{"compound": "tetragonal titanium beryllide", "method": "PBE+D3", "net magnetization [Bohr magnetons per atom]": 0.00}
{"compound": "Eu3In2P4", "space_group": "Pnnm", "method": "GGA-PBE", "volume per atom [Å³ per atom]": 25.2, "experiment": "volume 25.59 Å³/atom (90 K, diffraction)"}
{"compound": "cotunnite-type thorium(IV) sulfide", "method": "r2SCAN+D4", "cell length a [Å]": 7.265, "b-axis length [Å]": 4.291, "lattice parameter c [Å]": 8.622, "experiment": "a = 7.267, b = 4.273, c = 8.615 Å (diffraction, on the paper's own axes)"}
{"compound": "Magnéli phase V5O9", "space_group": "P-1", "method": "rev-vdW-DF2", "cell length a [Å]": 5.469, "b-axis length [Å]": 7.012, "lattice parameter c [Å]": 8.358, "α [°]": 69.22, "unit cell parameter beta [°]": 75.22, "γ [°]": 70.87, "experiment": "a = 5.47 Å (four-circle X-ray diffraction, on the paper's own axes)"}
{"compound": "Ti2GeC MAX phase", "space_group": "P6_3/mmc", "method": "HSEsol", "cell length a [Å]": 3.036, "lattice parameter c [Å]": 12.851, "experiment": "a = 3.07, c = 12.93 Å (MAX phase)"}
{"compound": "bertrandite Be4Si2O7(OH)2", "method": "r2SCAN0", "cell length a [Å]": 8.665, "b-axis length [Å]": 15.167, "lattice parameter c [Å]": 4.541, "experiment": "a = 8.713, b = 15.268, c = 4.568 Å (diffraction, on the paper's own axes)"}
{"compound": "β-NaFeO2-type lithium gallium sulfide", "method": "r²SCAN", "cell length a [Å]": 6.532, "b-axis length [Å]": 7.870, "lattice parameter c [Å]": 6.244, "experiment": "a = 6.513, b = 7.863, c = 6.218 Å (orthorhombic Pna21, single crystal, X-ray diffraction, on the paper's own axes)"}
{"compound": "pyrite-type zinc disulfide", "system": "geometry optimized with r2SCAN", "method": "LC-ωPBE", "calculated energy band gap [eV]": 7.39, "experiment": "band gap 2.7 eV"}